Computed values

Crystal  Space group  System  Functional  Remark  Result  measured
β-quartz SiO2  -  -  GGA-PBE  without LO-TO splitting  highest zone-center phonon 1162 cm-1  SiO2 (P42/mnm): highest zone-centre phonon = 966.2 cm⁻¹ (Raman)
In3GaSe2S2  P3m1  -4.5% biaxial strain in the (0001) plane, other dimensions held  DFT-LDA  -  theoretical smallest direct gap 1.105 eV  -
SbTaO4  Cmmm  -  GGA-PBEsol  -  electron effective mass 0.41 m_e  -
SbAs  R3m  -  SevenNet-l3i5 (machine-learned potential)  -  lowest optical phonon at the zone centre (negative if imaginary) 128.4 cm⁻¹  -
CsAu3Se2  P-3m1  -  GGA-PBE  -  volume 35 Å³/atom  volume = 29.64 Å³/atom (diffraction)
Cu15Al4  P4/mmm  -1% biaxial strain in the (001) plane  GGA-PBE  -  volume 13 Å³/atom  -
Sn2GeSiO8  Pm  +0.5% biaxial strain in the (001) plane  r2SCAN+rVV10  -  electron effective mass 0.23 m_e  -
CaZn2Pb2  P4/nmm  -  LDA (VWN)  -  density of states within about 0.2 eV of the Fermi level 0.287 states/eV per atom  -
ZnCl2  R-3m  -  rev-vdW-DF2  without LO-TO splitting  highest zone-center phonon 251 cm-1  -
SnZnO2  P21/m  -  MACE-MPA-0+D3(BJ) (machine-learned potential)  -  formation energy -1.4 eV/atom  -
VMn2Al  P42/mmc  -  GGA-PBEsol  doubtful  density of states within about 0.4 eV of the Fermi level 0.753 states/eV per atom; largest spin moment on one atom 1.302 μB  VMn2Al (Fm-3m): ordered moment = 1.5 μB (for Mn, give or take 0.3, by neutron diffraction)
SnSSe  -  ultrathin sheet, +1.5% uniaxial strain in its plane, at right angles to a shortest lattice vector, other dimensions held  vdW-DF2  doubtful  electron affinity 6.2 eV  -
wurtzite CdSe  P63mc  +3% uniaxial strain along [11-20]  DFT-LDA  -  mean transverse strain -1.134 %  -
LaMnZn2  P4/mmm  -2.25% biaxial strain in the (001) plane  GGA-PBEsol  -  strain normal to the (001) plane 2.292 %  -
HfWN2  P-6  +2.25% biaxial strain in the (0001) plane  r2SCAN meta-GGA  -  strain normal to the (0001) plane -1.002 %  -
Hf3NbO8  Amm2  -  GGA-PBE  -  density of states within about 0.4 eV of the Fermi level 0.310 states/eV per atom  -
B2 RuTi  -  -  revPBE  -  formation energy -0.7 eV/atom  formation enthalpy = -154 kJ/mol (by calorimetry)
GeZn2O3  P3m1  -  HSE06 hybrid DFT  -  theoretical smallest direct gap 1.520 eV  -
NbSiC2  P3m1  +2.4% uniaxial strain along [0001], other dimensions held  r2SCAN meta-GGA  -  density of states within about 0.4 eV of the Fermi level 0.208 states/eV per atom; energy relative to the unstrained cell 9.298 meV/atom; uniaxial stress, positive in tension 10.21 GPa  -
Co8GeSi7  R3  -  GFN1-xTB (tight binding)  -  lowest optical phonon at the zone centre (negative if imaginary) 142.6 cm⁻¹  -
wurtzite AlSb  P63mc  at 0.5 GPa  DFT-LDA  -  theoretical band gap 0.9 eV  AlSb (zincblende, F-43m) at ambient pressure: band gap = 1.6 eV (0 K)
InAl2P3  I-4m2  -  DFT-LDA  without LO-TO splitting  highest zone-center phonon 433 cm-1  -
Mo2S3Se  P3m1  -  GW (G₀W₀@LDA)  doubtful  theoretical band gap 1.1 eV  Mo2S3Se (alloy, P63/mmc): optical gap = 1.79 eV (1 layer, photoluminescence)
WMoSe4  -  ultrathin sheet, on the lattice of WMoS4  GLLB-SC  -  hole mass (harmonic mean over directions) 0.637 m_e  -
Ge5SiN8  Pm  +3.6% shear strain between [010] and [001]  GGA-PBE  -  energy relative to the unstrained cell 3.573 meV/atom; shear stress 2.568 GPa  -
CsCl-type TlCl  -  -  PET-MAD-S 1.6 (machine-learned potential)  -  volume 28 Å³/atom  volume = 29.68 Å³/atom (diffraction)
BaPbZrRuO6  P4mm  -  SevenNet-0 (machine-learned potential)  -  volume 14 Å³/atom  -
TaP  I41md  -0.8% uniaxial strain along [100]  r2SCAN meta-GGA  -  energy relative to the unstrained cell 0.739 meV/atom; uniaxial stress, positive in tension -2.163 GPa  -
CaCoMnO4  Pnma  -  r2SCAN meta-GGA  -  magnetic moment 0.0 μB/atom  -
K5AgSe3  P-62m  -  DFT-LDA  doubtful: it includes the strain energy of another functional's geometry  formation energy -0.9 eV/atom  -
Ba2SnPbO6  Fm-3m  +2% biaxial strain in the (001) plane, other dimensions held  PET-MAD-S 1.6+D3(BJ) (machine-learned potential)  without LO-TO splitting  highest zone-center phonon 688 cm-1  -
MnFeNi2  I-4m2  -  r2SCAN meta-GGA  -  density of states within about 0.2 eV of the Fermi level 0.448 states/eV per atom; mean Fermi velocity 4.805 10⁵ m/s; spin polarisation near the Fermi level -35.11 %; largest spin moment on one atom 3.642 μB  -